DFT results

| Formula | Symmetry | Case | lab value | Method | Remark | Result |
|---|---|---|---|---|---|---|
| rhombohedral AsSb3Se4Te2 | R3m, no. 160 | - | - | DFT (LDA) | - | calculated lowest direct bandgap 0.265 eV |
| tetragonal InSb | P4_2/mnm, no. 136 | - | InSb (cubic, F-43m): density 5.78 g/cm³ | DFT-PBEsol | - | a-axis length 7.968 angstrom; c-axis lattice parameter 4.624 angstrom; ρ_calc 5.353 g/cm^3; average nearest-neighbour interatomic distance 2.812 angstrom |
| cubic C | Fd-3m, no. 227 | +2.4% biaxial strain in the (110) plane | - | PET-OMAD-S (machine-learned potential) | - | E(ε) − E(0) 22.53 meV per atom; average in-plane normal stress (+ tensile, − compressive) 25.82 GPa |
| Mg5CdPt4Au2 | I4/mmm | - | - | DFT-PBEsol | - | volume per atom 16.2 Å^3/atom |
| cubic LiCaCoH6 | F-43m, no. 216 | +1% biaxial strain in the (110) plane | - | mBJ | - | calculated band gap E_g 3.46 eV |
| cubic Cs2KAlH6 | Fm-3m, no. 225 | - | - | MS2 | - | electron effective mass 0.40 mₑ |
| YCu5Te | P4/mmm | on the lattice of YPd5Te | - | HISS | - | density of states within about 0.2 eV of the Fermi energy 0.381 states/eV per atom |
| cubic ordered CsSr0.5Ca0.5Cl3 | Fm-3m, no. 225 | - | - | DFT-HSE06 | - | ΔE_f -2.43 eV per atom |
| 1T-PdSe2 | - | - | PdSe2 (orthorhombic puckered pentagonal layered, Pbca): highest zone-centre phonon 271.5 cm⁻¹ (300 K, Raman) | HSE06+D3(BJ) | without LO-TO splitting | highest phonon wavenumber at q = 0 (without LO–TO splitting) 251 cm⁻¹ |
| ZrNbN2 | C2/m | - | - | r²SCAN+D3(BJ) | - | volume per atom 11.3 Å^3/atom |
| rhombohedral CaY2SnO6 | R3, no. 146 | +1.5% biaxial strain in the (10-10) plane | - | DFT-r2SCAN | - | E(ε) − E(0) 4.076 meV per atom; average in-plane normal stress (+ tensile, − compressive) 3.111 GPa |
| HfNb2Mo3 | Cmmm | on the lattice of TiNb2Mo3 | - | DFT-PBEsol | - | wavenumber of the lowest-lying optical phonon at the Brillouin zone centre (negative if imaginary) 121.1 cm⁻¹ |
| tetragonal Rb2Ca2SbBi | P4mm, no. 99 | +3% uniaxial strain along [100] | - | DFT-PBEsol | - | volume per atom 41.3 Å^3/atom |
| cristobalite-type PNO | I2_12_12_1, no. 24 | +0.8% uniaxial strain along [100] | - | PBEsol+D3(BJ) | - | E(ε) − E(0) 0.183 meV per atom; uniaxial stress σ (positive in tension) 0.703 GPa |
| tetragonal WGe2 | I4/mmm, no. 139 | - | - | vdW-DF | - | density of states within about 0.2 eV of the Fermi energy 0.347 states/eV per atom; ⟨v_F⟩ 4.468 10⁵ m/s |
| rhombohedral SrNiZnGa | R3m, no. 160 | on the lattice of SrAgZnGa | - | DFT-HSE06 | without LO-TO splitting | highest phonon wavenumber at q = 0 (without LO–TO splitting) 162 cm⁻¹ |
| Sn6S3TeSe2 | Cm | - | - | DFT-r2SCAN | - | volume per atom 27.6 Å^3/atom |
| trigonal Y3CuZn2 | P-3m1, no. 164 | - | - | PET-OMAD-S (machine-learned potential) | - | wavenumber of the lowest-lying optical phonon at the Brillouin zone centre (negative if imaginary) 67.84 cm⁻¹ |
| tetragonal ordered Sc0.25Ga0.5Al0.25N | P-4m2, no. 115 | - | - | MACE-MPA-0 (machine-learned potential) | without LO-TO splitting | highest phonon wavenumber at q = 0 (without LO–TO splitting) 722 cm⁻¹ |
| orthorhombic ordered Mg0.25Zn0.75O | Cmmm, no. 65 | - | - | PET-MAD-S 1.6 (machine-learned potential) | - | isotropic average of the lattice thermal conductivity tensor at room temperature 9.953 W/(m·K); orientation-averaged phonon thermal conductivity at room temperature for isotopically pure material 10.09 W/(m·K) |
| double perovskite Ba2InSbO6 | - | - | - | DFT-r2SCAN | - | ΔE_f -2.41 eV per atom |
| orthorhombic K2PdCl3Br | Amm2, no. 38 | - | - | vdW-DF3-opt2 | - | ΔE_f -1.50 eV per atom |
| rhombohedral Y6MoO12 | R-3, no. 148 | - | - | DFT (LDA) | - | calculated band gap E_g 2.30 eV |
| cubic LaRhTe | F-43m, no. 216 | - | - | DFT (LDA) | - | wavenumber of the lowest-lying optical phonon at the Brillouin zone centre (negative if imaginary) 103.9 cm⁻¹ |